Within SOGGA, ScHfAu4 (P4/mmm) is found to have a volume of 18 Å³ per atom.
ordered AlP₀.₅As₀.₅ (P3m1) (+2.4% biaxial strain in the (0001) plane, other dimensions held) was studied in GGA-PBEsol (remark: without LO-TO splitting), where its highest zone-center phonon frequency equals 395 cm⁻¹.
Within Stillinger-Weber (force field), zinc selenide (ZnSe) (at 2 GPa) is found to have a volume of 22 Å³ per atom. In the lab, ZnSe (F-43m) at ambient pressure shows a volume of 22.76 Å³/atom (diffraction).
Within MACE-MPA-0 (machine-learned potential), manganese aluminum gallium silicide (Mn₆Al₂GaSi₃) (Immm) is found to have a bulk modulus of 120 GPa.